BaOs4Sb12 skutterudite: calculated and measured properties

Band gap: calculated: r²SCAN+rVV10 0.00 eV; r2SCAN 0.00 eV | expt.: 0 eV (filled skutterudite, a metal, no gap)
Lattice constant a: calculated: r2SCAN 9.402 Å | expt.: 9.34 Å (filled skutterudite); 9.335 Å (filled skutterudite); 9.335 Å (powder, X-ray diffraction)